Computed values

compound; space group; system; method; remark; result; measured
RuIrCuAl; P4mm; -; r2SCAN meta-GGA; without LO-TO splitting; highest zone-center phonon 337 cm⁻¹; -
rock-salt LaS; Fm-3m; -; DFT (PBEsol); -; "density 5.802 g/cm³; mean distance to the nearest neighbour 2.903 Å; lattice constant a 5.806 Å; mean distance from the S site to its 6 nearest neighbours 2.903 Å"; density = 5.61 g/cm³ (x-ray), a = 5.854 Å (cubic)
aluminum nitride (AlN); -; (0001) in-plane biaxial strain of -0.75%; MEAM (force field); -; "energy relative to the unstrained cell 1.326 meV/atom; mean in-plane stress, positive in tension -2.760 GPa"; -
tetragonal platinum(II) sulfide; -; -2.25% axial strain in the [001] direction; DFT (PBE); -; volume 19.0 Å³ per atom; unstrained PtS (P42/mmc): volume = 18.36 Å³/atom (diffraction)
RuWMo2; Fm-3m; -; DFT-LDA; -; formation energy 0.20 eV per atom; -
HgH2; P42/mnm; -; DFT (PBE); doubtful: it relaxed to a cell whose proportions differ from the given one's by over 8%; volume 18.6 Å³ per atom; -
MgBeSe2; P3m1; -; PET-OMAD-S (machine-learned potential); without LO-TO splitting; highest zone-center phonon 498 cm⁻¹; -
alpha-Zr; P63/mmc; +1% biaxial strain in the (0001) plane; CHGNet 0.3.0 (machine-learned potential); -; "energy relative to the unstrained cell 1.208 meV/atom; mean in-plane stress, positive in tension 0.802 GPa"; -
ordered Mo0.5W0.5C; Pmm2; (1+1) SL; DFT (PBEsol); doubtful; "electron-phonon coupling constant λ 0.165; electrons' mean free path at 300 K 22.98 nm"; -
delafossite silver indium oxide; R-3m; (0001) in-plane biaxial strain of +0.5%; DFT (PBEsol); -; calculated band gap 0.29 eV; unstrained AgInO2 (α, delafossite, R-3m): band gap = 1.9 eV
Ti2VC2N; I4mm; -; r2SCAN meta-GGA; -; lowest optical phonon at the zone centre (negative if imaginary) 236.4 cm⁻¹; -
rock-salt silver bromide; Fm-3m; -; PET-OMAD-S (machine-learned potential); -; volume 22.9 Å³ per atom; volume = 24.07 Å³/atom (diffraction)
GaBP2; P3m1; (0001) in-plane biaxial strain of +1.2%; DFT (PBEsol); -; "hole mass (harmonic mean over directions) 0.317 m_e; energy relative to the unstrained cell 3.462 meV/atom; mean in-plane stress, positive in tension 2.962 GPa"; -
Nb3Al; Immm; on the lattice of Mo3Al; LAK; -; "density of states within about 0.2 eV of the Fermi level 0.894 states/eV per atom; mean Fermi velocity 3.673 10⁵ m/s"; -
TiSiC2; P3m1; -; MACE-MPA-0 (machine-learned potential); -; bulk modulus 154 GPa; -
molybdenum monoboride (MoB); Cmcm; constrained to the NbB lattice; DFT (PBEsol); -; phonon-limited resistivity at 300 K 22.1 μΩ cm; unstrained MoB (β, rhombic, Cmcm): resistivity = 25 μΩ cm
rhombohedral Al4C3; R-3m; -; DFT (PBEsol); -; electron effective mass 0.34 electron masses; -
T2-MgAl2C2; P-3m1; -; GW (G₀W₀@PBE); -; calculated band gap 2.34 eV; -
ordered Ta0.5Nb0.5; Pm-3m; -; DFT (PBEsol); without LO-TO splitting; highest zone-center phonon 196 cm⁻¹; -
rock-salt TiC; Fm-3m; -1% uniaxial strain along [111]; DFT (PBE); -; "resistivity times mean free path, ρλ (in the basal plane) 24.86 10⁻¹⁶ Ω m²; resistivity times mean free path, ρλ (along c) 21.16 10⁻¹⁶ Ω m²; energy relative to the unstrained cell 1.322 meV/atom; uniaxial stress, positive in tension -4.007 GPa"; -
TiPt2; Cmmm; -; EAM (force field); -; bulk modulus 200 GPa; -
WTaSi; Ima2; -; MACE-MPA-0 (machine-learned potential); -; formation energy -0.38 eV per atom; -
indium phosphide (InP); -; +1% axial strain in the [111] direction; LAK; -; calculated band gap 1.28 eV; InP (F-43m): band gap = 1.3 eV (p-type)
sodium chloride (NaCl); -; 4 GPa; DFT (PBEsol); -; hole mass (harmonic mean over directions) 1.111 m_e; -
RhPtRuAl3; P4mm; -; r2SCAN meta-GGA; -; "resistivity from phonons at 300 K (in the basal plane) 9.014 μΩ cm; resistivity from phonons at 300 K (along c) 7.026 μΩ cm; electron-phonon coupling constant λ 0.236; electrons' mean free path at 300 K 41.33 nm"; -
ordered Cd0.5Zn0.5Te; P3m1; -; DFT (PBEsol); -; electron effective mass 0.07 electron masses; -
Al3PAsSb; Imm2; -; PBEsol+D3(BJ); -; hole mass (harmonic mean over directions) 0.240 m_e; -
SrZnSbF; P4/nmm; on the lattice of SrZnAsF; DFT (PBEsol); -; "mean distance to the nearest neighbour 2.534 Å; mean distance from the Sb site to its 4 nearest neighbours 2.643 Å"; -
Hf2TaNbC4; P4/mmm; -; DFT (PBEsol); -; phonon-limited resistivity at 300 K 19.8 μΩ cm; -
niobium (Nb); -; 8 GPa; vdW-DF-cx; -; "density of states within about 0.2 eV of the Fermi level 1.478 states/eV per atom; mean Fermi velocity 5.798 10⁵ m/s"; -
In2GaN3; P-3m1; (0001) in-plane biaxial strain of +1%; GFN1-xTB (tight binding); -; lowest optical phonon at the zone centre (negative if imaginary) 90.85 cm⁻¹; -
ZrLi; Pm-3m; constrained to the ZrRu lattice; RPBE; -; "density of states within about 0.2 eV of the Fermi level 0.984 states/eV per atom; mean Fermi velocity 3.396 10⁵ m/s; Drude plasma energy (mean over directions) 4.489 eV; resistivity times mean free path, ρλ (mean over directions) 9.781 10⁻¹⁶ Ω m²"; -